DFT results

Within DFT (PBE), NbHfCN [P3m1] is found to have a density of electronic states g(E) within roughly 0.2 eV on either side of the Fermi level of 0.175 states/eV per atom, a mean magnitude of the group velocity on the Fermi surface of 4.659 10⁵ m/s, an intraband plasma frequency ωp (isotropic average) of 3.179 eV, a ħω_p,ab of 2.639 eV, an intraband plasma energy for polarisation parallel to the c axis of 4.048 eV and a ⟨ρλ⟩ (orientational average) of 27.98 10⁻¹⁶ Ω m². CoTeO3 [Pnma] was studied in PBE+U, where its total magnetic moment per atom equals 0.60 μ_B/atom. Within DFT (LDA), GdOBr [P4/nmm] is found to have a total magnetic moment per atom of 2.33 μ_B/atom. Within PBE+D3(BJ), GaInS2 [P-6m2] (uniaxial strain ε = -1.5% along [1-100]) is found to have a lattice constant a of 3.695 Å, a cell length c of 15.88 Å, a calculated density of 4.357 g cm⁻³, a mean NN distance of 2.435 Å, a shortest center-to-vertex distance in the S coordination polyhedron of 2.377 Å and a longest S bond length in the first coordination shell of 2.497 Å. Within DFT (PBE), 3C-SiC [F-43m] (at 2.5 GPa) is found to have a static dielectric constant ε0 of 10.2. Experimentally, SiC (3C, F-43m) at ambient pressure has a static permittivity of 9.7 (300 K). B2 IrAl [Pm-3m] (at 4 GPa) was studied in DFT (PBE), where its lattice constant a equals 2.999 Å, its calculated density equals 13.49 g cm⁻³, its mean NN distance equals 2.597 Å, its shortest center-to-vertex distance in the Ir coordination polyhedron equals 2.597 Å, its longest Ir bond length in the first coordination shell equals 2.597 Å and its volume change equals -1.653 %. In experiments on IrAl (Pm-3m) at ambient pressure, a = 2.983 Å (powder). In experiments on IrAl (Pm-3m) at ambient pressure, the density is 13.709 g/cm³ (X-ray). rutile TiO2 [P42/mnm] was studied in DFT (LDA), where its volume equals 10.1 Å³/atom. As measured, TiO2 (P42/mnm) has a volume of 10.40 Å³/atom (diffraction). Within DFT (PBEsol), cubic TiSrO3 ([110] axis strained by +2.4%, remaining dimensions unchanged) is found to have a mh* (harmonic average over directions) of 1.201 m₀, a strain energy of 6.516 meV/atom and a uniaxial stress (tension positive) of 7.591 GPa. SnS2 [Fd-3m] (+0.75% isotropic strain within the (001) plane) was studied in DFT (PBE), where its calculated density equals 4.110 g cm⁻³, its mean NN distance equals 2.596 Å, its shortest center-to-vertex distance in the Sn coordination polyhedron equals 2.596 Å, its longest Sn bond length in the first coordination shell equals 2.610 Å and its strain perpendicular to the (001) plane equals -0.679 %. Measurements on unstrained SnS2 (hexagonal, P-3m1) find a density of 4.5 g/cm³. ω-Nb [P6/mmm] was studied in DFT (PBEsol), where its lattice constant a equals 4.822 Å, its cell length c equals 2.650 Å, its calculated density equals 8.672 g cm⁻³, its mean NN distance equals 2.650 Å and its shortest Nb–X distance (X any atom) equals 2.650 Å. Measurements on Nb (bcc, Im-3m) find a density of 8.58 g/cm³ (293 K, X-ray diffraction). TaTi4C5 [I4/mmm] (+1.6% biaxial strain in the (100) plane) was studied in DFT (PBEsol), where its density of electronic states g(E) within roughly 0.2 eV on either side of the Fermi level equals 0.227 states/eV per atom. Zr2HfPb3O9 [Cmmm] was studied in MACE-MPA-0 (machine-learned potential), where its formation enthalpy equals -2.59 eV atom⁻¹.